Computed values

[r²SCAN] As2S3, 2D form: electron affinity = 3.67 eV
[HSE06@PBE] HgZnSSe [R3m, No. 160], (11-20) surface plane, 4.1 Å thick layer: electron affinity = 3.69 eV
[RPBE] beta-Ga2O3 [C2/m, No. 12], (100) surface plane, 6.0 Å thick layer: electron affinity = 4.53 eV; vs measured: electron affinity = 4 eV (single crystal, (100) face, photoemission spectroscopy)
[WC] HfZrSe4 [C2/m, No. 12], 2D form, 2 layers thick: electron affinity = 5.23 eV
[PBE] Si5C [I-4m2, No. 119], (100) surface plane, H-passivated thin film, t = 3.6 Å: electron affinity = 3.27 eV
[HSE06] alpha-MgH2, (100) surface plane, 15.6 Å thick layer: electron affinity = 2.48 eV
[r²SCAN] CdSe, slab cut parallel to the (10-10) plane, around 11 angstroms thick, outermost selenium swapped out for tellurium: electron affinity = 4.17 eV
[revPBE+D3(BJ)] α-SnO [P4/nmm], sheet, 2 layers: electron affinity = 3.39 eV; vs measured: SnO (P4/nmm): electron affinity = 3.8 eV (printed film about 4 nm thick, UPS)
[r²SCAN+rVV10] WSe2, sheet: electron affinity = 3.72 eV
[HSE06@PBE] W2S3Se [Pm, No. 6], 2D form, 2 layers thick (remark: doubtful): electron affinity = 3.33 eV
[rev-vdW-DF2] BaAg2TiS4 [I222, No. 23], (010) surface plane, 3.5 Å thick layer: electron affinity = 4.28 eV
[PBE+D3(BJ)] ZrSSe [P3m1, No. 156], 2D form, 2 layers thick (remark: doubtful): electron affinity = 5.20 eV